First-principles data

According to DFT-LDA, BaCaPbSrTe4 [P2/m] has a hole mass (harmonic mean over directions) of 0.528 m_e.

According to EV93, a sheet of SnSe [P21/m] (4 layers) (remark: doubtful: the cells may differ in a second way, such as a distortion that only some of them made, so their differences needn't come from the stated change) has a calculated smallest direct gap of 1.024 eV. Experimentally, bulk SnSe (orthorhombic layered Pmcn, Pnma) has a smallest direct gap of 1.05 eV (300 K, polarised white-light reflection/transmission).

At the r²SCAN+rVV10 level, the BF6K2 (0 1 0) surface [Cm] (7.8 Å thick layer) shows a density of states within about 0.2 eV of the Fermi level of 0.623 states/eV per atom.

At the r²SCAN+SOC level, a neutral Mg-on-Zn antisite in MgRh2Zn [P4/mmm] (32-atom cell, from the pure elements) shows a formation energy of -0.03 eV.